DFT results

compound  symmetry  case  experiment  method  remark  total (electronic + ionic) dielectric constant
spinel CdIn<sub>2</sub>O<sub>4</sub>  -  (110) plane strained biaxially by -1%  -  DFT-r2SCAN  -  10
InGaSe<sub>3</sub>  No. 9  -  -  DFT-PBEsol  doubtful  13
YZnAsO  No. 166  -  -  DFT-PBEsol  doubtful  19
Rb<sub>2</sub>SrMgSb<sub>2</sub>  No. 115  -  -  DFT-PBEsol  doubtful  14
LiZrNO  No. 59  -  -  r2SCAN+D3(BJ)  -  35
Ba4P2ClBr  P2/m  -  -  DFT-r2SCAN  -  14
LaTaO4  Cmc21  -2.4% biaxial strain in the (010) plane  unstrained LaTaO4 (monoclinic P21/c): static permittivity 21.2 (ceramic, 300 K, infrared reflectivity fit)  DFT-PBEsol  -  41
MgZn3S4  P-43m  -  -  r2SCAN+D4  -  8